{"formula": "MoCrSi2", "sg": "P21", "xc": "RPBE", "mean atomic volume [Å3/atom]": 14}
{"formula": "ordered Ga0.25Al0.75N", "sg": "P-43m", "xc": "r2SCAN meta-GGA", "theoretical smallest direct gap [eV]": 4.043, "measured": "Ga0.25Al0.75N (alloy, wurtzite, P63mc): band gap 5.25 eV (film, 300 K, deep-UV photoluminescence)"}
{"formula": "Cs6OBr4", "sg": "R-3c", "case": "(10-10) biaxial strain, ε = -0.75%", "xc": "DFT (PBEsol)", "mean atomic volume [Å3/atom]": 41}
{"formula": "fluorite-type cobalt disilicide", "sg": "Fm-3m", "case": "under 3 GPa", "xc": "DFT (PBE)", "lowest ω_opt(Γ) (< 0 if imaginary) [cm^-1]": 334.9}
{"formula": "K2TaSbO6", "sg": "Fm-3m", "xc": "DFT (PBE)", "polycrystalline Poisson's ratio ν (Hill average)": 0.205, "longitudinal sound velocity vl (polycrystalline) [km/s]": 7.128, "isotropic aggregate VS [km/s]": 4.344, "elastic Debye temperature θD [K]": 605.1}
{"formula": "Ba2SrNb3O9", "sg": "P-3m1", "xc": "DFT (PBE)", "mean atomic volume [Å3/atom]": 14}
{"formula": "Hf2RuNi", "sg": "P4/mmm", "case": "(001) biaxial strain, ε = -1%", "xc": "PET-OMAD-S (machine-learned potential)", "E(ε) − E(0) [meV/atom]": 2.581, "mean in-plane normal stress in the tension-positive convention [GPa]": -2.639}
{"formula": "TiYAl2O6", "sg": "I-42m", "xc": "PBEsol+U", "hole effective mass (harmonic mean over directions) [mₑ]": 1.938, "max. atomic spin moment ms [μ_B]": 0.928}
{"formula": "BiCoO3 (bismuth cobaltite)", "sg": "R3c", "case": "(0001) biaxial strain, ε = -2%", "xc": "DFT (PBEsol)", "E(ε) − E(0) [meV/atom]": 9.707, "mean in-plane normal stress in the tension-positive convention [GPa]": -6.908}
{"formula": "Cd7S6Se", "sg": "R3m", "xc": "MS2", "remark": "doubtful: it includes the strain energy of another functional's geometry", "formation enthalpy [eV per atom]": -0.6}
{"formula": "Co2PtNiSi4", "sg": "Pm", "case": "+2% biaxial strain in the (010) plane, other dimensions held", "xc": "DFT (PBE)", "density of states N(E) averaged over approximately EF ± 0.2 eV [states/eV per atom]": 0.332}
{"formula": "ordered WS1.5Se0.5", "sg": "P3m1", "case": "under 3 GPa", "xc": "DFT-LDA", "mean atomic volume [Å3/atom]": 17}